When GeSi$_2$Sn [Cm, No. 8] is calculated with DFT-HSE06, the V/N is 24 Å^3/atom.
We ran DFT-PBEsol on CaN$_2$Zr [R$\bar{3}$m, No. 166] and found that its V/N is 13 Å^3/atom.
When C$_2$HfNbTa [Imm2, No. 44] (-1% biaxial strain in the (001) plane) is calculated with DFT-HSE06, the V/N is 14 Å^3/atom.
We ran DFT-r2SCAN on yttrium sulfide (Y$_2$S$_3$) [C2/m, No. 12] and found that its V/N is 26 Å^3/atom. Experiment gives Y2S3 (P21/m) a volume of 23.57 Å³/atom (293 K, diffraction).
We ran TM on sodium yttrium oxide (NaYO$_2$) [P6$_3$/mmc, No. 194] and found that its V/N is 14 Å^3/atom. In the lab, NaYO2 (C2/c) shows a volume of 13.62 Å³/atom (diffraction).
We ran DFT-PBEsol on Sr3CaSe4 [Cmmm] and found that its V/N is 29 Å^3/atom.
When AsCaP$_3$Pd$_2$ [Imm2, No. 44] (+1.2% biaxial strain in the (001) plane) is calculated with PET-OMat-S (machine-learned potential), the V/N is 21 Å^3/atom.
We ran SG4 on IrV$_5$ [Cmmm, No. 65] and found that its V/N is 13 Å^3/atom.
When F$_6$KLiZr [P312, No. 149] is calculated with DFT-HSE06, the V/N is 16 Å^3/atom.
We ran DFT-PBEsol on Au$_4$FeSc [P4/mmm, No. 123] and found that its V/N is 17 Å^3/atom.
We ran r²SCAN+SOC on AuZn$_5$ [P$\bar{6}$2m, No. 189] (at 5 GPa) and found that its V/N is 14 Å^3/atom.
We ran DFT-r2SCAN on Mg2Zn3O5 [I4/mmm] (+2% biaxial strain in the (001) plane) and found that its V/N is 10 Å^3/atom.